CsLu7Se11 (Cmce) by MS2 -> E_f -1.88 eV atom⁻¹
Zn2CaN2 (No. 164) by vdW-DF3-opt2 -> atomic volume 12.2 Å³/atom
NdFeO3 (Pnma) by PBE0 (remark: in its own antiferromagnetic order; 4f moments left out) -> magnetic moment per atom 0.00 μB/atom
fluorite EuF2 by revPBE+D3 -> atomic volume 17.0 Å³/atom; vs observed: volume 16.23 Å³/atom (diffraction)
gamma-Ge3N4 (Fd-3m) by B3LYP -> atomic volume 10.1 Å³/atom
orthorhombic PbCl2 by r2SCAN -> atomic volume 26.7 Å³/atom; vs observed: volume 25.91 Å³/atom (diffraction)
cubic CdF2 by HSEsol (remark: without LO-TO splitting) -> ω_max(Γ) 314 1/cm; vs observed: highest zone-centre phonon 315 cm⁻¹ (300 K, Raman scattering)
cubic perovskite NbKO3 by r²SCANh -> computed electronic band gap 2.72 eV
pyrophanite (MnTiO3) (R-3) by vdW-DF3-opt2 -> E_f -2.60 eV atom⁻¹; vs observed: formation enthalpy -1355.6 kJ/mol, or -2.81 eV/atom (298 K)
hexagonal Laves phase Os2Y by vdW-DF3-opt2 -> Os spin magnetic moment ms 0.00 Bohr magnetons
C15 ZrCo2 (Fd-3m) by BLYP -> atomic volume 14.2 Å³/atom; vs observed: volume 13.89 Å³/atom (diffraction)
CeNiC2 (Amm2) by PBE0 -> C33 282 GPa, C44 128 GPa, C66 81.3 GPa